Calculated properties

* B2 CoFe [Pm-3m]: r²SCAN V/N 11.4 Å^3/atom [expt.: volume 11.66 Å³/atom (diffraction)]
* C8MoNbTa2Ti4 [Pm]: GGA-PBEsol V/N 10.4 Å^3/atom
* In4PSb3 [Pmm2]: GGA-PBEsol V/N 32.1 Å^3/atom
* Ge2ZrTiO6 [I4mm]: GGA-PBEsol V/N 13.2 Å^3/atom
* AuPd [R-3m]: GGA-PBE V/N 16.6 Å^3/atom
* HfSiO4 [Cmmm]: GGA-PBEsol V/N 10.1 Å^3/atom [expt.: HfSiO4 (I41/amd): volume 10.73 Å³/atom (diffraction)]
* cubic BaZrO3 [Pm-3m]: LDA V/N 14.2 Å^3/atom [expt.: volume 14.73 Å³/atom (diffraction)]
* SrCaH4 [Pmn21]: GGA-PBE V/N 13.4 Å^3/atom
* BiSbSe2Te [R-3m]: SevenNet-0+D3(BJ) (machine-learned potential) V/N 29.0 Å^3/atom
* cubic gallium monophosphide: PET-OMAD-S (machine-learned potential) V/N 20.1 Å^3/atom [expt.: volume 20.24 Å³/atom (diffraction)]
* zirconium(III) nitride [P63/mmc]: GGA-PBEsol V/N 12.3 Å^3/atom [expt.: ZrN (Fm-3m): volume 11.99 Å³/atom (diffraction)]
* Ga4AlIn3Sb8 [P3m1]: GGA-PBE V/N 32.4 Å^3/atom
* ordered Mg0.75Zn0.25O [P4/mmm]: rigid-ion Morse (force field) V/N 9.4 Å^3/atom
* Be3SSe2TeZn [Cm]: MACE-MPA-0+D3(BJ) (machine-learned potential) V/N 18.9 Å^3/atom
* Lu2Zn17 [R-3m]: PET-OMat-S (machine-learned potential) V/N 15.9 Å^3/atom [expt.: volume 15.85 Å³/atom (diffraction)]
* karelianite (vanadium trioxide): GGA-PBE V/N 9.8 Å^3/atom [expt.: volume 9.88 Å³/atom (diffraction)]
* ordered CdCl1.5Br0.5 [P3m1]: PET-MAD-S 1.6+D3(BJ) (machine-learned potential) V/N 25.6 Å^3/atom
* Ge2PbSi [Cm]: GGA-PBE V/N 27.0 Å^3/atom
* ordered AgI0.75Br0.25 [Pm-3m]: vdW-DF2 V/N 31.7 Å^3/atom
* AlAs2B3Sb2 [Pm]: GGA-PBEsol V/N 18.3 Å^3/atom
* Pt6GeSn [P4/mmm]: PET-OMat-S (machine-learned potential) V/N 16.2 Å^3/atom
* alpha-quartz GeO2 [P3221]: optB88-vdW V/N 13.6 Å^3/atom [expt.: volume 13.54 Å³/atom (298 K, diffraction)]
* ordered Sn0.5Si2.5N4 [Pm]: PET-OMat-S+D3(BJ) (machine-learned potential) V/N 11.3 Å^3/atom
* ordered Cd0.5Zn0.5O [R3m]: GGA-PBEsol V/N 13.8 Å^3/atom